First-principles data

When α-beryllium chloride (uniaxially strained by +4.5% along [001]) is calculated with rev-vdW-DF2, the volume is 22.3 A^3/atom. When unstrained BeCl2 (Ibam) is measured, the volume is 22.58 Å³/atom (diffraction). When Sc3InN4 in Cmmm (+2.4% biaxial strain in the (001) plane) is calculated with DFT (PBE), the electron effective mass is 0.30 m_0. When B1 magnesium telluride is calculated with HSE06@PBE, the calculated band gap is 1.05 eV. Measurements on MgTe (phase not stated) find a band gap of 3.6 eV. When MoReS4 in R3m (3 GPa) is calculated with vdW-DF-cx, the volume is 16.5 A^3/atom. We ran DFT (PBE) on vacancy-ordered double perovskite Cs2WCl6 in Fm-3m and found that its bulk modulus B0 is 9 GPa. When LuRe2SiC in Cmcm is calculated with DFT (PBE), the density of electronic states g(E) within roughly 0.2 eV on either side of the Fermi level is 0.437 states/eV per atom. When Cs3Cr5O9 in P31m is calculated with DFT (r2SCAN), the magnetization M is 0.88 μB/atom. When GaAlN2 in P3m1 (+3% biaxial strain in the (0001) plane, other dimensions held) is calculated with PET-MAD-S 1.6 (machine-learned potential), the wavenumber of the lowest-lying optical phonon at the Brillouin zone centre (negative if imaginary) is 194.9 cm^-1.